First-principles data

| Crystal | Symmetry | Theory | Result | observed |
|---|---|---|---|---|
| Au2IBr | I41md | r2SCAN+rVV10 | net spin moment 0.00 μ_B/atom | - |
| rhombohedral K3Cr4F12 | R-3m | r2SCAN+U | formation energy from the elements -2.92 eV per atom | - |
| monoclinic iron telluride | C2/m | r2SCAN+rVV10 | largest site-resolved magnetic moment 3.15 μB; saturation magnetisation μ_0M_s 0.00 T; absolute DOS spin polarization at EF 0.0 %; ferromagnetic stabilization energy relative to the lowest competing magnetic order -88.8 meV per magnetic atom | FeTe (P4/nmm): ordered moment = 2 μB (for Fe, approximate value, slight excess Fe, neutron diffraction) |
| rhombohedral bismuth selenide | - | HSE06+D3 | volume per atom 27.9 Å³/atom | volume = 28.38 Å³/atom (diffraction) |
| orthorhombic antimony telluroiodide | Pnma | r2SCAN+rVV10 | net spin moment 0.00 μ_B/atom | - |
| monoclinic K2CoVO4(OH) | P21 | r2SCAN+U | ρ_calc 2.81 g/cm³; decomposition energy ΔEd (compound minus competing phases) 19 meV atom⁻¹ | - |
| hexagonal Na13Zn4As3 | P-6m2 | GGA-PBE | volume per atom 28.2 Å³/atom | - |
| orthorhombic BaMnCuAs2 | Cccm | r2SCAN meta-GGA | ρ_calc 6.09 g/cm³; decomposition energy ΔEd (compound minus competing phases) 28 meV atom⁻¹; cohesion energy 3.76 eV per atom; electronic DOS g(EF) 0.27 per eV per atom | - |
| RbPF6 | Cmc21 | HSE06 hybrid DFT | calculated electronic band gap 9.88 eV | - |
| tetragonal Li3VS4 | I-42m | r2SCAN meta-GGA | volume per atom 20.6 Å³/atom | - |
| monoclinic CoMnF4 | P2/m | r2SCAN+U | volume per atom 12.2 Å³/atom | - |
| FeZrCl6 | P-31c | r2SCAN+rVV10 | volume per atom 24.5 Å³/atom | volume = 25.20 Å³/atom (diffraction) |